First-principles data

1. hafnium oxysulfide (HfOS) (P213, #198), (001)-oriented surface, d_slab = 5.6 Å: PBEsol electron affinity 3.08 eV
2. Ga2AlNP2 (Cm), (010) surface, 7.3 Å film: PBE0@PBE electron affinity 3.17 eV
3. Ta6SnGe (Pm-3, #200), silicon-on-germanium substitution, substituted fraction x = 1/4: PBEsol substitution energy -0.37 eV
4. Mo2SSe3 (C2/m, #12), free-standing 2D crystal, 2 monolayers: PBE0@PBE theoretical band gap 2.22 eV
5. δ-Al3Ni2(10-10) slab (P-3m1, #164), d_slab = 7.0 Å: SevenNet-0 (machine-learned potential) surface energy 1.71 J/m²
6. 2H-CuAlO2 (P63/mmc): PBEsol lattice constant a 2.851 Å, lattice constant c 11.29 Å; vs expt.: a = 2.863, c = 11.314 Å
7. potassium aluminum molybdate (KAlMo2O8) (P-3m1, #164), (10-10)-oriented surface, d_slab = 4.9 Å: PBE electron affinity 5.86 eV
8. Sn2SeTe(11-20) slab (R-3m, #166), d_slab = 6.6 Å: PBE theoretical band gap 0.00 eV
9. Ge2STe (Cm, #8), neutral sulfur vacancy defect, vs. pure elements, 36 atoms/cell: r²SCAN (remark: doubtful: it includes the strain energy of another functional's geometry) formation energy 2.03 eV
10. SnMgTiTe4, neutral Sn-on-Mg antisite in a sheet, 28-atom cell: PBE height between the outermost atoms 11.23 Å, mean outward shift of the defect site's first shell of neighbours 0.157 Å, largest shift of a host atom 0.163 Å
11. D023-ZrGa3 (I4/mmm): r²SCAN (remark: doubtful: it includes the strain energy of another functional's geometry) formation energy -0.52 eV per atom
12. Bi2BrCl5, free-standing 2D crystal: HSE06@PBE (remark: doubtful) ionization energy 8.30 eV
13. VFe(110) slab (Pm-3m, #221), d_slab = 6.0 Å: PBEsol (remark: doubtful) magnetic moment 0.06 μB per atom
14. alpha-titanium (P63/mmc, #194), neutral boron interstitial, 36-atom host supercell: PBE density of states within about 0.4 eV of the Fermi level 1.202 states/eV per atom
15. SiGe2N4 (P21/m, #11): PBEsol density 4.644 g/cm³, mean distance to the nearest neighbour 1.778 Å, lattice constant a 7.882 Å, lattice constant b 3.023 Å, lattice constant c 7.914 Å, β of the conventional cell 119.6 °
16. L12 AgPt3, gold-on-silver substitution, substituted fraction x = 1/8: PBEsol density of states within about 0.4 eV of the Fermi level 0.927 states/eV per atom
17. MgZnSe2(11-20) slab (P3m1, #156), d_slab = 6.1 Å: PBEsol electron affinity 3.48 eV
18. CdHgTe2 (P-4m2, #115): PBE+D3(BJ) volume 34.2 Å³ per atom
19. HfSnO4 (Cmmm), (100) surface, 3.4 Å film: PBE work function 6.16 eV
20. SiGe (R3m), neutral Ge vacancy (next to 1 Ge and 3 Si), 32-atom cell, Ge-rich: SevenNet-0 (machine-learned potential) formation energy 2.15 eV
21. BaMg2N2 (P2/m, #10): PET-OMAD-S (machine-learned potential) lowest optical phonon at the zone centre (negative if imaginary) 91.28 cm⁻¹
22. IrCoSi2(100) slab (P21, #4), d_slab = 13.7 Å: PBEsol surface energy 2.54 J/m²
23. CoWP (Pnma, #62): PET-OMat-S (machine-learned potential) formation energy -0.45 eV per atom
24. Hf2TiSe4Te2 (P3m1): PBEsol (remark: doubtful: it includes the strain energy of another functional's geometry) formation energy -1.10 eV per atom